Calculated properties

Crystal & Symmetry & Case & Functional & Remark & Result & experimental value \\
\hline
NaSbO2 & P4mm & -1% biaxial strain in the (110) plane & PBEsol & doubtful & calculated energy gap 1.05 eV & - \\
D022 Al$_3$Mo & - & - & PBE & - & lowest zone-centre optic mode frequency (negative when imaginary) 192.1 cm-1 & - \\
antiperovskite Ca$_3$SbN & - & +2% uniaxial deformation along [110] & PET-OMat-S (machine-learned potential) & without LO-TO splitting & highest phonon wavenumber at q = 0 (without LO–TO splitting) 319 cm-1 & - \\
monoclinic V$_2$SrF$_{10}$ & C2 & - & PBE+U & - & net spin moment 0.00 μ_B/atom & - \\
GeSb$_2$Se$_4$ & - & free-standing 2D crystal & r2SCAN+rVV10 & doubtful & electron affinity χ 5.57 eV & - \\
2H-GaAs & - & - & r2SCAN & - & mass density 5.279 g cm⁻³; ⟨d$_{NN}$⟩ 2.451 Å; lattice parameter a 3.993 Å; c-axis lattice parameter 6.589 Å; closest interatomic contact involving gallium 2.451 Å & a = 3.989, c = 6.564 Å (powder); GaAs (cubic, F-43m): density 5.32 g/cm³ (298 K) \\
orthorhombic VTiSi$_4$ & F222 & +1% biaxial strain parallel to (100) & PBEsol & - & D(E) averaged from about 0.2 eV below to about 0.2 eV above E$_F$ 0.345 states/eV per atom; energy difference ΔE with respect to the unstrained lattice 3.409 meV/atom; average of the two in-plane principal stresses (tension taken as positive) 3.968 GPa & - \\
rutile MnF2 & P42/mnm & - & revPBE & - & net spin moment 0.00 μ_B/atom & - \\
tetragonal VPbO$_3$ & P4mm & antiferromagnetic order between adjacent (110) planes & PBE & - & net spin moment 0.00 μ_B/atom & - \\
tetragonal NbYBa$_2$O$_6$ & P4/mmm & - & HSEsol & - & calculated energy gap 3.51 eV & NbYBa2O6 (Fm-3m): band gap 3.8 eV (powder, diffuse reflectance) \\
orthorhombic ordered Zr$_{0.25}$Hf$_{0.75}$Si & Cmc2$_1$ & - & r2SCAN & - & ΔH$_f$ -0.89 eV atom⁻¹ & - \\
InSe & P63/mmc & started as wurtzite & HSE06 & - & calculated energy gap 0.00 eV & InSe (γ, R3m): band gap 1.26 eV (single crystal, 300 K, direct) \\
RuCoIrTiSi8 & Pmm2 & on the lattice of RuCoIrNiSi8 & PBE & - & calculated energy gap 0.00 eV & - \\
tetragonal GaYN$_2$ & P4/mmm & - & PBE & without LO-TO splitting & highest phonon wavenumber at q = 0 (without LO–TO splitting) 528 cm-1 & - \\
orthorhombic CsO & Immm & +2% uniaxial deformation along [001] & PBEsol & - & lattice parameter a 4.263 Å; b lattice parameter 6.338 Å; c-axis lattice parameter 7.597 Å; mass density 4.818 g cm⁻³; ⟨d$_{NN}$⟩ 2.208 Å; shortest Cs–neighbor distance in the first coordination shell 2.921 Å & CsO (Immm): a = 4.322 Å (experimental cell quoted beside DFT, on the paper's own axes); unstrained CsO (Immm): density 4.74 g/cm³ (powder, X-ray density) \\
wurtzite CdS & P63mc & - & LAK & - & V/N 26.6 Å^3/atom & volume 25.12 Å³/atom (diffraction) \\